{"formula": "trigonal HgSrAsH", "sg": "P3m1, trigonal", "xc": "PBEsol", "volume per atom [Å^3/atom]": 20.6}
{"formula": "Cd8S6SeTe", "sg": "R3m", "case": "+1% uniaxial strain along [0001]", "xc": "r2SCAN", "volume per atom [Å^3/atom]": 27.0}
{"formula": "orthorhombic CdCa₂AsSb", "sg": "Cmc2₁, orthorhombic", "xc": "optPBE-vdW", "volume per atom [Å^3/atom]": 28.4}
{"formula": "orthorhombic AlZnAsO", "sg": "Pca2₁, orthorhombic", "xc": "r2SCAN", "volume per atom [Å^3/atom]": 16.4}
{"formula": "L12 Cu₃Pt", "xc": "TPSS", "volume per atom [Å^3/atom]": 12.6}
{"formula": "rhombohedral Au₄SrP₂", "sg": "R3̄m, rhombohedral", "xc": "PBEsol", "volume per atom [Å^3/atom]": 19.2}
{"formula": "alpha-germanium selenide", "xc": "LDA", "remark": "doubtful: it relaxed to a cell whose proportions differ from the given one's by over 8%", "volume per atom [Å^3/atom]": 21.5, "experiment": "volume = 22.57 Å³/atom (diffraction)"}
{"formula": "trigonal Mn₂SrSb₂", "sg": "P3̄m1, trigonal", "xc": "PET-OMat-S (machine-learned potential)", "remark": "not the ground state; doubtful: it relaxed to a cell whose proportions differ from the given one's by over 8%", "volume per atom [Å^3/atom]": 28.9}